Calculated properties

| compound | space group | case | method | result | measured |
|---|---|---|---|---|---|
| Ni3Nb | P63/mmc, No. 194 | - | RPA@r2SCAN | formation energy -0.26 eV per atom | Ni3Nb (Pmmn): formation enthalpy -127.2 kJ/mol, or -0.3296 eV/atom (powder, calorimetry) |
| AgPtZrMg(110) slab | F-43m, No. 216 | 7.0 Å thin film | r2SCAN+SOC | work function 3.98 eV | - |